First-principles data

Zr8Hf4C8S5 [#6] | r2SCAN | volume 15.1 Å³ per atom
xieite (iron chromite) | r2SCAN+U | volume 9.6 Å³ per atom [lab value: FeCr2O4 (Fd-3m): volume = 10.50 Å³/atom (diffraction)]
BS (boron monosulfide) [#190] | r2SCAN+D4 | volume 14.2 Å³ per atom
NiCs2As2 [#63] | r2SCAN | volume 32.4 Å³ per atom
Mo2GaB2 [Cmmm] | r2SCAN | volume 11.1 Å³ per atom
Sn4Zr3Er2 [#14] | r2SCAN | volume 24.4 Å³ per atom
Pd3Zr [#139] | r2SCAN | volume 16.1 Å³ per atom [lab value: Pd3Zr (P63/mmc): volume = 15.74 Å³/atom (diffraction)]
Zr3Ga3CsTe3 [#71] | r2SCAN+rVV10 | volume 27.2 Å³ per atom
Si15As16P2S15 [#1] | rev-vdW-DF2 | volume 22.8 Å³ per atom
Nb4Bi3Na8SbO24 [#146] | r2SCAN | volume 13.4 Å³ per atom
CuSb31O48 [#1] | r2SCANh | volume 17.0 Å³ per atom
DyGaO3 [Pnma] | r2SCAN | volume 10.9 Å³ per atom
Ti4AlN3 MAX phase | PBEsol | volume 11.1 Å³ per atom [lab value: volume = 11.33 Å³/atom (diffraction)]
Sc16Zn7RaO32 [#8] | r2SCANh | volume 12.2 Å³ per atom
ZrHf4Pb5O15 [#148] | r2SCAN | volume 17.4 Å³ per atom
Na2Li3Fe5O10 [Pna21] | r2SCAN+U+rVV10 | volume 11.9 Å³ per atom